trigonal V$_2$MnAg$_2$BaO$_8$ (space group #147); r²SCAN+U; ΔH$_f$: -2.14 eV/atom
Co7Zn (space group P-6m2); derived from r²SCAN and from the RPA on formation and cohesion (on r²SCAN's orbitals); shift in formation energy E$_f$ on going from DFT to RPA: 0.001 eV/atom
tetragonal GaIr$_2$SrSi (space group #129), (113) facet; r2SCAN; γ$_{surf}$: 1.41 J m-2
hexagonal Hf$_3$Te$_4$ (space group #176), (11$\bar{2}$0) facet; r2SCAN; work function: 3.99 eV
rhombohedral Al$_2$Se$_3$O$_{12}$ (space group #148); r2SCAN; elastic shear modulus: 43 GPa; Young's modulus: 103 GPa
cubic OsMn (space group #221); r2SCAN; ΔH$_f$: -0.05 eV/atom
orthorhombic NaClO$_4$ (space group #63), (001) facet; r2SCAN; γ$_{surf}$: 0.15 J m-2
6H-A NiBa$_3$Sb$_2$O$_9$; r2SCAN; total magnetic moment per atom: 0.00 μB per atom
orthorhombic PbMnO$_4$B (space group #62); r²SCAN+U; largest atom-resolved magnetic moment: 3.33 μ_B; magnetization: 0.53 T; energy gain of the FM state over the most stable alternative spin configuration: 4 meV per magnetic atom
orthorhombic Fe$_4$O$_5$ (space group #63); r2SCAN; ΔH$_f$: -1.50 eV/atom
tetragonal FeThSi$_3$ (space group #107); r2SCAN; elastic shear modulus: 79.3 GPa; Young's modulus: 199 GPa
CrVO4-type InPO4 (space group Cmcm); r2SCAN; bulk modulus B$_0$: 101 GPa; vs measured: bulk modulus 97 GPa (powder, synchrotron XRD in a diamond anvil cell)